DFT results

cubic Mg3ZnO4 (space group Pm-3m), biaxially strained by +2% in the (001) plane, cell otherwise fixed | N12 | energy relative to the unstrained cell 7.890 meV/atom | mean in-plane stress, positive in tension 7.019 GPa
tetragonal MgZnO2 (space group P4/nmm), (001) plane strained biaxially by -3% | TASK | calculated smallest direct gap 4.895 eV; vs observed: MgZnO2 (alloy, P63mc): band gap 4.5 eV (film)